First-principles data

TiO2(B) was studied in PBEsol (remark: doubtful), where its hole mass (harmonic mean over directions) equals 4.000 m_e. When TiO2 (anatase, I41/amd) is measured, the hole mass is 0.8 m_e (298 K). Li3Bi intermetallic (P63/mmc) (under uniaxial strain of -2.4% in the [0001] direction, other dimensions fixed) was studied in GLLB-SC, where its hole mass (harmonic mean over directions) equals 0.311 m_e. Within r²SCAN+rVV10, SnZnO2 (P4mm) (at 4.5 GPa) is found to have a hole mass (harmonic mean over directions) of 0.559 m_e. Within BLYP, La2ScAlO6 (I4/m) is found to have a hole mass (harmonic mean over directions) of 1.087 m_e. WMoS2Se2 (Pm) was studied in vdW-DF-cx, where its hole mass (harmonic mean over directions) equals 0.776 m_e. Ga6Se5S (Cm) was studied in r²SCAN+D4, where its hole mass (harmonic mean over directions) equals 0.338 m_e. Within revPBE, RbLuSbI (R3m) (at 4 GPa) is found to have a hole mass (harmonic mean over directions) of 0.635 m_e. CsPbBr3 (Amm2) (+2.4% uniaxial strain along [010]) was studied in PBEsol, where its hole mass (harmonic mean over directions) equals 0.210 m_e, its energy relative to the unstrained cell equals 1.696 meV/atom and its uniaxial stress, positive in tension equals 0.673 GPa. Experimentally, unstrained CsPbBr3 (Pnma) has a hole mass of 0.26 m_e (angle-resolved photoelectron spectroscopy). the yttrium scandium aluminum nitride Y2Sc2AlN5 (Cm) (ε_[100] = -3.6%, uniaxial) was studied in PBEsol, where its hole mass (harmonic mean over directions) equals 0.480 m_e, its energy relative to the unstrained cell equals 17.12 meV/atom and its uniaxial stress, positive in tension equals -12.78 GPa. Within AM05, wurtzite BeS (P63mc) is found to have a hole mass (harmonic mean over directions) of 0.579 m_e. the lutetium tantalum oxide LuTaO4 (P21) was studied in PBE (remark: doubtful), where its hole mass (harmonic mean over directions) equals 2.196 m_e. the mercury zinc telluride Hg2ZnTe3 (C2) was studied in LDA (remark: doubtful), where its hole mass (harmonic mean over directions) equals 0.436 m_e. Within WC, Ba2ZrTiO6 (Fm-3m) (remark: doubtful) is found to have a hole mass (harmonic mean over directions) of 1.183 m_e. Within PBE+D3(BJ), Ga3NSe3 (P-62m) (at 1.5 GPa) is found to have a hole mass (harmonic mean over directions) of 1.188 m_e. Within r2SCAN, Hf2SnSiO8 (I-4m2) (remark: doubtful) is found to have a hole mass (harmonic mean over directions) of 4.000 m_e. CdZnTe2 (P-4m2) (-1.6% uniaxial strain along [001]) was studied in PBE, where its hole mass (harmonic mean over directions) equals 0.160 m_e, its energy relative to the unstrained cell equals 0.871 meV/atom and its uniaxial stress, positive in tension equals -0.468 GPa. Pb2CuTeO6 (I4/m) (+1% isotropic strain within the (001) plane) was studied in r²SCAN+rVV10, where its hole mass (harmonic mean over directions) equals 1.342 m_e, its largest spin moment on one atom equals 0.693 μB, its energy relative to the unstrained cell equals 1.546 meV/atom and its mean in-plane stress, positive in tension equals 1.939 GPa. Within PBEsol, TaNO (C2/m) (+1.6% uniaxial strain along [100], other dimensions held) is found to have a hole mass (harmonic mean over directions) of 1.132 m_e, an energy relative to the unstrained cell of 3.500 meV/atom and a uniaxial stress, positive in tension of 5.456 GPa. Within PBEsol, SnGe2SiO8 (Pm) (ε_[010] = -4.5%, uniaxial) is found to have a hole mass (harmonic mean over directions) of 1.372 m_e, an energy relative to the unstrained cell of 26.85 meV/atom and a uniaxial stress, positive in tension of -20.12 GPa. ordered Sn0.5Si0.5O2 (P2) was studied in PBEsol+D3, where its hole mass (harmonic mean over directions) equals 4.481 m_e. Within r2SCAN, ordered MgS0.5Te0.5 (P4/mmm) (P = 8 GPa) (remark: doubtful) is found to have a hole mass (harmonic mean over directions) of 0.385 m_e. Within PBEsol, PbFCl-type SrFCl (+1.2% isotropic strain within the (001) plane) (remark: doubtful) is found to have a hole mass (harmonic mean over directions) of 1.461 m_e. α-WO3 (P4/nmm) was studied in PBE (remark: doubtful), where its hole mass (harmonic mean over directions) equals 1.702 m_e. Within PBEsol, the strontium hafnium zirconium oxide Sr3HfZrO7 (I4mm) (using the Sr3HfTiO7 cell parameters) is found to have a hole mass (harmonic mean over directions) of 1.305 m_e. zinc blende AlSb (ε_[111] = +0.5%, uniaxial) was studied in PBE+D3(BJ), where its hole mass (harmonic mean over directions) equals 0.178 m_e. Measurements on unstrained AlSb (zincblende, F-43m) find a hole mass of 0.4 m_e (300 K). Within PBE, rock-salt RbCl (Fm-3m) (remark: doubtful) is found to have a hole mass (harmonic mean over directions) of 1.696 m_e. the lithium bismuth niobium oxide Li2BiNbO6 (R-3) was studied in PBE (remark: doubtful), where its hole mass (harmonic mean over directions) equals 2.245 m_e. Within LDA, Ga2Al3P2As3 (R3m) (+2% uniaxial strain along [1-100]) is found to have a hole mass (harmonic mean over directions) of 0.197 m_e. the lithium bismuth oxide LiBiO2 (P-6m2) was studied in PBE+D3(BJ), where its hole mass (harmonic mean over directions) equals 0.242 m_e. LaCu2AlO4 (C2/m) (at 2.5 GPa) was studied in PBEsol (remark: doubtful), where its hole mass (harmonic mean over directions) equals 2.869 m_e. InB2N3 (Fmm2) (using the GaB2N3 cell parameters) was studied in r²SCAN+rVV10, where its hole mass (harmonic mean over directions) equals 1.044 m_e. MgLu2O4 (I4/mmm) (on the lattice of MgLa2O4) was studied in PBE, where its hole mass (harmonic mean over directions) equals 1.273 m_e.